First-principles data

Formula & Space group & System & Method & Remark & Result & lab value \\
\hline
TaNbO5 & Pmc21 & +3% biaxial strain in the (010) plane, other dimensions held & GGA-PBE & - & effective mass of electrons 1.02 m_0 & - \\
GaAl4As5 & R3m & (0001) plane strained biaxially by +1.2% & GGA-PBE & - & energy difference ΔE with respect to the unstrained lattice 3.058 meV atom⁻¹; average of the two in-plane principal stresses (tension taken as positive) 1.739 GPa & - \\
CuAu-I AlInAs2 & - & uniaxial [110] strain of -0.8% & PET-OMAD-S (machine-learned potential) & - & lowest q = 0 optical phonon frequency ν_opt (minus sign if imaginary) 60.75 cm-1 & - \\
FePtCo6 & Cmcm & - & GGA-PBEsol & - & magnetic moment per atom 1.58 μB/atom & - \\
SiGe & Imm2 & +1% biaxial strain in the (010) plane & vdW-DF2 & - & effective mass of electrons 0.25 m_0 & - \\
Zr3Se2S4 & P-1 & (001) plane strained biaxially by +1% & TASK & - & computed energy band gap 1.43 eV & - \\
CsTlHfF6 & P3m1 & - & r²SCAN & - & hole eff. mass (directional harmonic avg.) 2.885 m_0 & - \\
Pb2TiNbO6 & P4/mmm & uniaxial [110] strain of -4.5% & GGA-PBEsol & doubtful & energy difference ΔE with respect to the unstrained lattice 14.97 meV atom⁻¹ & - \\
AuIn4 & C2/m & uniaxial [010] strain of +0.8% & GGA-PBEsol & - & unit-cell parameter a 6.155 Å; b-axis lattice constant 3.596 Å; c-axis lattice parameter 11.08 Å; calculated density 9.019 g cm⁻³; mean NN distance 2.932 Å; shortest Au–neighbor distance in the first coordination shell 2.803 Å & - \\
HfS2 & - & 2D sheet, constrained to the TaS2 lattice & GGA-PBE & - & VBM depth below vacuum 5.66 eV & - \\
Pt2O & P-3m1 & - & r²SCAN & doubtful & density of states N(E) averaged over approximately EF ± 0.2 eV 0.083 states/eV per atom & - \\
BaHfIr6Si4 & P6/mmm & - & SCAN & - & density of states N(E) averaged over approximately EF ± 0.4 eV 0.310 states/eV per atom & - \\
WMoO6 & P4/mmm & - & vdW-DF2 & - & density of states N(E) averaged over approximately EF ± 0.2 eV 0.129 states/eV per atom & - \\
TlBiS2 & R-3m & pressure: 4 GPa & GGA-PBE & doubtful: the gap is so narrow that the bands may be crossed or inverted & computed smallest direct gap 0.112 eV & TlBiS2 (R-3m) at ambient pressure: band gap = 0.4 eV \\
La2O2Bi2Se3S & - & sheet & GGA-PBE & - & unit-cell parameter a 4.120 Å; mean NN distance 2.585 Å; out-of-plane distance between the outermost atoms 11.79 Å & - \\
MoSeTe & P-6m2 & - & PBE0 & - & computed energy band gap 1.55 eV & - \\
LaAlO3 & Imma & - & GW (G0W0@PBEsol) & - & computed energy band gap 5.38 eV & LaAlO3 (perovskite): band gap = 5.6 eV (d-state bandgap) \\
B4SbAs3 & P-43m & - & GGA-PBEsol & - & calculated density 5.514 g cm⁻³; mean NN distance 2.107 Å; unit-cell parameter a 4.896 Å; average B-site bond length (4 nearest neighbors) 2.121 Å & - \\
Sn2CGe & Pm & pressure: 6 GPa & MACE-MPA-0 (machine-learned potential) & - & cell volume per atom 18.4 A^3/atom & - \\
Mo4STe7 & Cm & -1% biaxial strain in the (001) plane & rev-vdW-DF2 & - & unit-cell parameter a 28.31 Å; b-axis lattice constant 3.451 Å; c-axis lattice parameter 6.050 Å; calculated density 7.518 g cm⁻³; mean NN distance 2.648 Å; shortest Te–neighbor distance in the first coordination shell 2.714 Å & - \\
zincblende GeC & - & +3% biaxial strain parallel to (001), zero out-of-plane strain & GGA-PBEsol & without LO-TO splitting & highest optical phonon frequency at Γ 619 cm-1 & - \\
Ti3AlC2 MAX phase & - & - & GGA-PBEsol & - & cell volume per atom 12.4 A^3/atom & - \\
cubic perovskite RbZnF3 & - & - & LDA+U & - & cell volume per atom 12.6 A^3/atom & RbZnF3 (P63/mmc): volume = 14.50 Å³/atom (diffraction) \\
Rb2CuSbCl6 & P-3m1 & - & GGA-PBEsol & - & computed energy band gap 1.81 eV & - \\